Computed values

1. ε-molybdic oxide, uniaxial strain ε = +1.5% along [001]: HISS+SOC calculated bandgap energy 3.86 eV [experiment: unstrained MoO3 (α): band gap = 3.0 eV (approximate, reported values vary from 2.7 to 3.2 eV)]
2. Y3InS6 [R3]: GGA-PBEsol elastic Debye temperature θ_D 279.6 K
3. monoclinic NbTaHfSi6 [P2]: GGA-PBEsol resistivity ρ at 300 K 15.2 μΩ·cm
4. rhombohedral Sc3As2 [R-3m]: HISS calculated bandgap energy 0.00 eV
5. trigonal Zn5HgMg2Se8 [P3m1]: GGA-PBEsol elastic stiffness coefficient c13 37.25 GPa, elastic stiffness coefficient c33 105.7 GPa, elastic stiffness coefficient c44 16.21 GPa, polycrystalline Poisson's ratio ν (Hill average) 0.338, v_L (polycrystal) 4.038 km/s, transverse sound velocity v_t of the polycrystalline aggregate 1.998 km/s
6. Li2TeI3Br3 [Cm]: MVS directionally averaged hole effective mass (harmonic mean) 1.330 m₀
7. AgCu2Al [I4/mmm]: SCAN+rVV10 V/N 13.3 Å³/atom
8. Y2TeH4 [R-3m]: r²SCAN formation energy -0.97 eV/atom
9. tetragonal ditantalum silicide [I4/mcm], biaxial ε_∥ = -3%, (001) plane: HSE V/N 15.5 Å³/atom
10. K2InLiTeSe [I212121], on the lattice of K2NaLiTeSe: r²SCAN lowest optical phonon frequency at Γ (imaginary shown as negative) -103.5 cm-1
11. Cd2Zn3STe4 [R3m]: PET-MAD-S 1.6 (machine-learned potential) formation energy -0.59 eV/atom
12. tetragonal CuSrAsF [P4/nmm], +2.25% shear deformation between [100] and [001]: r²SCAN calculated bandgap energy 0.00 eV
13. ZnCdSe2 [P3m1], 4 + 4 superlattice: HSE calculated bandgap energy 1.65 eV [experiment: ZnCdSe2 (alloy, F-43m): band gap = 2.1 eV (experimental value quoted from Adachi's 2009 compilation)]
14. cubic potassium auride oxide [Pm-3m]: HSE calculated bandgap energy 1.50 eV
15. trigonal RhLiRb2Br6 [P-3m1], under uniaxial strain of +3% in the [11-20] direction, other dimensions fixed: DD-r2SCANH calculated direct band gap 4.411 eV
16. monoclinic GaInAu2Se2Te2 [C2]: r2SCAN+rVV10 formation energy -0.27 eV/atom
17. monoclinic ZnSr2AsSb [P2_1/m]: evGW@r2SCAN calculated bandgap energy 1.09 eV
18. monoclinic AlGaK2O4 [P2/m]: GGA-PBEsol Voigt–Reuss–Hill shear modulus 71.28 GPa, Young's modulus (Voigt–Reuss–Hill average) 179.5 GPa, polycrystalline Poisson's ratio ν (Hill average) 0.259, v_L (polycrystal) 7.162 km/s, transverse sound velocity v_t of the polycrystalline aggregate 4.082 km/s
19. tetragonal BiPb2Sr [P4/mmm], biaxial ε_∥ = -0.8%, (110) plane: PET-OMat-S (machine-learned potential) lowest optical phonon frequency at Γ (imaginary shown as negative) 27.97 cm-1
20. tetragonal Zr4CN2 [I-4m2], constrained to the Nb4CN2 lattice: GGA-PBEsol N(E) within ~0.2 eV of E_F 0.591 states/eV per atom
21. tetragonal SnLaAg [P4/nmm]: r²SCAN (remark: doubtful) resistivity ρ at 300 K 66.0 μΩ·cm
22. Cs4Au2SbP [Amm2]: DFT-LDA formation energy -0.53 eV/atom
23. tetragonal InLa2CaS [P4/mmm]: MACE-MPA-0 (machine-learned potential) V/N 32.5 Å³/atom
24. Ni2P [I4/mcm], at 8 GPa: CHGNet 0.3.0 (machine-learned potential) (remark: doubtful: it relaxed to a cell whose proportions differ from the given one's by over 8%) lowest optical phonon frequency at Γ (imaginary shown as negative) 55.22 cm-1